* 4H-silicon carbide: HSE06@PBE calculated smallest direct gap 4.421 eV; vs experiment: SiC (cubic, F-43m): smallest direct gap = 6.0 eV (300 K)
* zirconium silicon sulfide in P4/nmm, biaxially strained by -1.2% in the (001) plane: MACE-MPA-0+D3(BJ) (machine-learned potential) (remark: without LO-TO splitting) highest optical phonon frequency at Γ 364 cm-1; vs experiment: unstrained ZrSiS (tetragonal PbFCl-type, P4/nmm): highest zone-centre phonon = 347 cm⁻¹ (single crystal, 300 K, Raman spectroscopy)
* ideal beta-cristobalite germania, biaxially strained by -2% in the (110) plane: HSE06@PBE calculated smallest direct gap 4.525 eV; vs experiment: unstrained GeO2 (rutile, P42/mnm): optical gap = 5.35 eV (direct-allowed transition)
* Ag₂IBr in Amm2: GFN1-xTB (tight binding) volume 28.5 Å³ per atom
* Cs₂ClBr in P4/mmm, biaxially strained by +1.2% in the (001) plane: HSE06 calculated electronic band gap 5.85 eV
* gallium(II) sulfide, nanosheet: HSE06 electron affinity 3.44 eV
* κ-AlFe₃C in Pm3̄m: r2SCAN density of states within about 0.2 eV of the Fermi energy 0.648 states/eV per atom, spin polarization around the Fermi energy -53.57 %, maximum spin magnetic moment on a single atom 2.068 μ_B
* Sn3S2Se4, sheet: PBE cell parameter a 3.809 angstrom, unit-cell edge length b 19.76 angstrom, mean nearest-neighbour distance 2.666 angstrom, vertical height h between the lowest and highest atoms 3.256 angstrom
* SnGe3SeTe3 in Cm, +2% biaxial strain in the (001) plane, other dimensions held: AM05 (remark: doubtful) effective mass of electrons 0.22 m0
* TaVS5 in Pmm2: PBE calculated electronic band gap 0.00 eV
* AlAg₂Co in P3m1, at p = 5 GPa: EAM (force field) volume 14.9 Å³ per atom
* Li2TiO3 in C2/c, on the lattice of Li2ZrO3: PBE mean nearest-neighbour distance 2.083 angstrom, mean bond length between the Ti site and its 6 nearest neighbours 2.053 angstrom
* tin diselenide, nanosheet: PBE ionization potential (IP) 6.21 eV
* SnCaS₂ in R3̄m: PBEsol (remark: without LO-TO splitting) highest optical phonon frequency at Γ 245 cm-1
* InScN₂ in P4/mmm: r²SCAN+rVV10 effective mass of electrons 0.14 m0
* Fe₄SrBaSe₆ in Amm2, ferromagnetic: PBEsol density of states within about 0.4 eV of the Fermi energy 0.800 states/eV per atom, spin polarization around the Fermi energy -7.03 %, maximum spin magnetic moment on a single atom 2.429 μ_B